Simulation summary

Calculations on LiMgVO4 in No. 63 with DFT (r2SCAN) yield a density of 3.24 g/cm³, an energy above competing phases of -5 meV/atom and a cohesive energy of 5.50 eV/atom.
With r2SCAN+rVV10, we obtain for BiWSbO6 in C2 a formation energy of -1.88 eV per atom.
Calculations on Sr3SbAs in No. 14 with r2SCAN+rVV10 yield a magnetic moment of 0.00 μB per atom.
Calculations on La2HgO4 in No. 12 with DFT (r2SCAN) yield a shear modulus of 40 GPa and a Young's modulus of 105 GPa.
With an estimate of Ce³⁺'s light (PBEsol ΔSCF and a learned potential's force constants), we obtain for KGd(CO3)2 in No. 26 an estimated Stokes shift of Ce³⁺ of 0.26 eV and an estimated width of each of Ce³⁺'s two emission bands at 300 K of 218 meV.
With DFT (r2SCAN), we obtain for TaMo7 in No. 71 a density of 11.13 g/cm³, an energy above competing phases of 3 meV/atom, a cohesive energy of 5.99 eV/atom and a states at Fermi level of 0.47 per eV per atom.
Calculations on a (010)-oriented Zr3GeSi surface in No. 65 with DFT (r2SCAN) yield a surface energy of 2.21 J/m².
With r2SCAN+rVV10, we obtain for a (211)-oriented Ti2ReOs surface in No. 225 a work function of 4.17 eV.